DFT results

With PBE, we obtain for Li2ClBr in P4/mmm a lattice constant a of 3.780 Å and a lattice constant c of 5.328 Å.
With PBE, we obtain for an O_N center in δ′-Ti2N in I41/amd, no. 141 (1 in 10) a lattice constant a of 4.147 Å, a lattice constant c of 8.852 Å, a mean distance from the doped site to its 6 nearest neighbours of 2.089 Å and a change in volume per atom of -0.166 %.
With PBEsol, we obtain for an Y_Eu center in europium fluoride EuF2 in Fm-3m, no. 225 (25% Y) a lattice constant a of 5.713 Å, a mean distance from the doped site to its 8 nearest neighbours of 2.272 Å and a change in volume per atom of -1.958 %.
Calculations on a Cd_Zn center (site 2 of 2) in ordered Mg0.25Zn0.75Te in Pmm2, no. 25 (1 in 12) with r2SCAN yield a lattice constant a of 4.395 Å, a lattice constant b of 8.803 Å, a lattice constant c of 6.251 Å, a mean distance from the doped site to its 4 nearest neighbours of 2.809 Å and a change in volume per atom of 1.348 %.
With r2SCAN, we obtain for an As_Si center in tantalum silicide Ta2Si in I4/mcm, no. 140 (1 in 8) a lattice constant a of 6.163 Å, a lattice constant c of 5.082 Å, a mean distance from the doped site to its 10 nearest neighbours of 2.644 Å and a change in volume per atom of 0.488 %.
Calculations on GeSiN2O in Cm, no. 8 with PBEsol yield a lattice constant a of 5.637 Å, a lattice constant b of 9.111 Å, a lattice constant c of 4.994 Å, a density of 3.748 g/cm³, a mean distance to the nearest neighbour of 1.712 Å and a β of the conventional cell of 90.50 °.
With r2SCAN, we obtain for NaGa4 intermetallic in I4/mmm, no. 139 a lattice constant a of 4.190 Å, a lattice constant c of 11.13 Å, a density of 5.132 g/cm³, a mean distance to the nearest neighbour of 2.670 Å and a shortest distance between two atoms of 2.465 Å. Experimentally, it has a = 4.23, c = 11.272 Å (diffraction).
Calculations on Bi4PO4Cl in C2/m with PBE yield a lattice constant a of 12.60 Å, a lattice constant b of 3.883 Å, a lattice constant c of 8.138 Å, a density of 8.237 g/cm³, a mean distance to the nearest neighbour of 2.403 Å and a β of the conventional cell of 102.0 °.
Calculations on Pb substituting for Zr in ZrNbC2 in P4/mmm (1 in 8) with PBE yield a lattice constant a of 3.262 Å, a lattice constant c of 4.612 Å, a mean distance from the doped site to its 6 nearest neighbours of 2.373 Å and a change in volume per atom of 1.486 %.
With LDA, we obtain for an In_Si center in 2H-Si0.5Ge0.5 (25% In) a lattice constant a of 3.892 Å, a lattice constant c of 6.738 Å, a mean distance from the doped site to its 4 nearest neighbours of 2.604 Å and a change in volume per atom of 6.187 %.
Calculations on an Ag_Cu center in IrCo2CuAl4 intermetallic in R-3m, no. 166 (1 in 4) with PBEsol yield a lattice constant a of 4.128 Å, a lattice constant c of 20.24 Å, a mean distance from the doped site to its 8 nearest neighbours of 2.590 Å and a change in volume per atom of 1.413 %.
Calculations on TiAu3 intermetallic in I4/mmm, no. 139 with PBE yield a lattice constant a of 4.260 Å, a lattice constant c of 7.648 Å, a density of 15.28 g/cm³, a mean distance to the nearest neighbour of 2.862 Å and a shortest distance between two atoms of 2.862 Å.